Calculated properties

r²SCAN with spin-orbit coupling predicts that PbICl (lead chloride iodide) in Pnma has a r2SCAN+SOC band gap of 2.36 eV.
r²SCAN, static, by perturbation theory gives MgInP$_3$O$_9$ in P-6c2 a powder-averaged static SHG coefficient of 0.16 pm/V and a largest zero-frequency second-harmonic coefficient d for co-polarized fields of 0.23 pm/V.
DFT (r2SCAN) gives Sr$_2$BeWN$_4$ in I-4 a density of 6.14 g cm⁻³ and a cohesive energy of the solid of 5.33 eV atom⁻¹.
DFT (r2SCAN) gives HfTi2Sb in I-4 a spin polarization of the current (negative for minority spin) of 0.0 %, a ħω_p (minimum over directions) of 1.00 eV, a largest plasma energy ħω_p along any direction of 1.83 eV, a resistivity scaling figure of merit ρ$_0$ × λ of 42.9 10⁻¹⁶ Ω m², a ρλ along the best axis of 25.5 10⁻¹⁶ Ω m² and a ρλ along the worst axis of 65.2 10⁻¹⁶ Ω m².
Measurements on TlMnCl3 (phase not stated) find an ordered moment of 4.7 μB (for Mn, 77 K). r²SCAN+U+rVV10 gives cubic thallium manganese chloride a maximum local magnetic moment of 4.42 μ_B, a magnetisation μ$_{0M}$ of 0.00 T and a ferromagnetic stabilization energy relative to the lowest competing magnetic order of -49 meV per magnetic atom.
DFT (r2SCAN) gives ErSc$_3$O$_6$ in Ia-3 (remark: without LO-TO splitting) a maximum zone-center phonon frequency (no LO-TO splitting) of 659 cm-1.
DFT (r2SCAN) gives NiP$_8$ in P1 a total magnetic moment per atom of 0.00 μB per atom.
DFT (r2SCAN) predicts that LuPt in Pm-3m has a solar absorptance of a flat surface of 32 %, a plasmonic quality factor −ε$_1$/ε$_2$ at 633 nm of 1.19, a reflectance at 633 nm of 68 %, a T$_{vis}$ (daylight, 10 nm thick film) of 51 %, a reflectivity difference ΔR between polarisations at λ = 633 nm of 0 points and a median-to-maximum ratio of the plasma frequencies along the three principal axes of 1.
r²SCAN+rVV10 gives HgZn$_2$Se$_2$Br$_2$ in P-4m2 a total magnetic moment per atom of 0.00 μB per atom.
HSE06 with spin-orbit coupling gives Sn2Sb2Te5 in P-3m1 a HSE06 band gap including spin–orbit coupling of 0.03 eV, an E$_{inv}$ (HSE06, negative for inverted bands) of -0.03 eV and a HSE06 topologically non-trivial gap of 0.03 eV.
DFT (PBEsol) predicts that CaCo$_2$Ge$_2$ in I4/mmm has a density of 6.44 g cm⁻³ and an electronic density of states at the Fermi level N(E$_F$) of 0.41 per eV per atom.
hybrid DFT (HSE06) gives AgCNO in Cmcm a theoretical smallest direct gap of 3.47 eV.
DFT (r2SCAN) gives SrPmAlO$_4$ in I4mm a formation energy per atom of -3.45 eV atom⁻¹.
DFT (PBE) predicts that Zr$_3$Al$_2$C$_4$ in R-3m has a total magnetic moment per atom of 0.00 μB per atom.
DFT (r2SCAN) gives Y$_4$GaGe$_2$ in I-42d a Fermi speed of 2.14 10⁵ m/s.
DFT (r2SCAN) predicts that Cs3In4Ga4Sn in I-4m2 has a theoretical band-gap energy of 0.00 eV.
DFT (r2SCAN) gives Ba$_2$Au$_5$Al$_5$ in Amm2 a density of 9.00 g cm⁻³, a signed distance to the hull of all other phases (positive above) of -16 meV per atom, a cohesive energy of the solid of 3.95 eV atom⁻¹ and an electronic density of states at the Fermi level N(E$_F$) of 0.31 per eV per atom.
In the lab, Cs2HfCl6 (Fm-3m) shows an optical gap of 5.6 eV (powder, photoluminescence excitation maximum of the intrinsic 375 nm emission) and a density of 3.9 g/cm³ (single crystal). hybrid DFT (HSE06) gives Cs2HfCl6 in P-3m1 a theoretical smallest direct gap of 5.64 eV and a density of 3.68 g cm⁻³.
hybrid DFT (HSE06) gives K2AuP in Cmcm a theoretical band-gap energy of 1.49 eV.
DFT (r2SCAN) predicts that CaCuP in P6$_3$/mmc has a cell volume per atom of 18.3 Å³ per atom.
r²SCAN+D4 gives SbNF8 in P1 a total magnetic moment per atom of 0.00 μB per atom.
In the lab, K2NaAlAs2 (Ibam) shows a density of 2.85 g/cm³ (orthorhombic, X-ray density). r²SCAN+rVV10 gives K$_2$NaAlAs$_2$ in Ibam a density of 2.89 g cm⁻³, a signed distance to the hull of all other phases (positive above) of -64 meV per atom and a cohesive energy of the solid of 2.87 eV atom⁻¹.
DFT (r2SCAN) predicts that LiMgPtSn in F-43m has a total magnetic moment per atom of 0.00 μB per atom.
DFT (r2SCAN) gives Lu$_3$Sc$_2$Ga$_3$O$_{12}$ in Ia-3d (remark: without LO-TO splitting) a maximum zone-center phonon frequency (no LO-TO splitting) of 749 cm-1.